Simulation summary

Calculations on PtPd2Al intermetallic [Fmmm] with DFT (PBEsol) yield a volume of 14.4 Å³ per atom.
With DFT (r2SCAN), we obtain for SrAu3 intermetallic [R-3m] a volume of 24.1 Å³ per atom.
Calculations on EuHCl [P4/nmm] (+0.5% uniaxial strain along [110]) with DFT (r2SCAN) yield a volume of 18.6 Å³ per atom.
Calculations on WMo2S3Se3 [Cm] with rVV10 yield a volume of 20.0 Å³ per atom.
Calculations on Ir3Pt2Al5 intermetallic [P4/mmm] (-1% biaxial strain in the (001) plane) with DFT (PBEsol) yield a volume of 13.7 Å³ per atom.
With DFT (r2SCAN), we obtain for Sc2AsTe [R-3m] (+1% uniaxial strain along [11-20]) a volume of 23.0 Å³ per atom.
Calculations on Pd2CuSn4 intermetallic [R-3m] (+2% biaxial strain in the (11-20) plane) with WC yield a volume of 21.1 Å³ per atom.
Calculations on AgInSn intermetallic [C2/m] (-2% uniaxial strain along [001]) with PET-MAD-S 1.6 (machine-learned potential) yield a volume of 24.6 Å³ per atom.
With DFT (PBEsol), we obtain for IrRu5 intermetallic [Cmmm] (at 6 GPa) a volume of 13.2 Å³ per atom.
Calculations on copper aluminum indium oxide (Cu2AlInO4) [R-3m] with DFT (r2SCAN) yield a volume of 11.8 Å³ per atom.
Calculations on MgTiAg4 [Cmmm] with DFT (PBEsol) yield a volume of 16.7 Å³ per atom.
Calculations on CuO2F [C2221] with r2SCAN+D3(BJ) yield a volume of 10.2 Å³ per atom.
With DFT (r2SCAN), we obtain for BaSr2Ca3 [P4/mmm] (-1% biaxial strain in the (100) plane) a volume of 51.1 Å³ per atom.
Calculations on half-Heusler MgPtSn with DFT (r2SCAN) yield a volume of 20.8 Å³ per atom.
With HSE06+D3, we obtain for C5H8NO3PTe [P21/c] a volume of 11.7 Å³ per atom.
With PET-OMAD-S (machine-learned potential), we obtain for Sc2SbTe [Pmmn] a volume of 25.0 Å³ per atom.
With PET-OMAD-S (machine-learned potential), we obtain for Ba5YC6 [C2/m] (-0.75% uniaxial strain along [010]) a volume of 21.8 Å³ per atom.
With SevenNet-0+D3(BJ) (machine-learned potential), we obtain for Al3GaS4F4 [P3m1] a volume of 20.0 Å³ per atom.
With DFT (r2SCAN), we obtain for Ga4Al3PAs6 [R3m] a volume of 22.4 Å³ per atom.
Calculations on Sn2GeZnS4 [Pm] with rVV10 yield a volume of 24.6 Å³ per atom.
With DFT (r2SCAN), we obtain for Hf5Mn4Cu intermetallic [P4/mmm] (remark: doubtful) a volume of 17.7 Å³ per atom.
Calculations on Hf3TaBi2As2 [P3m1] with PET-OMAD-S (machine-learned potential) yield a volume of 21.5 Å³ per atom.
In the lab, TiS2 (C2/m) shows a volume of 39.12 Å³/atom (diffraction). Calculations on titanium sulfide (TiS2) [P63/mmc] with r2SCAN+rVV10 yield a volume of 19.6 Å³ per atom.
Calculations on TaNi2Mo8 intermetallic [C2/m] with r2SCAN+rVV10 yield a volume of 14.9 Å³ per atom.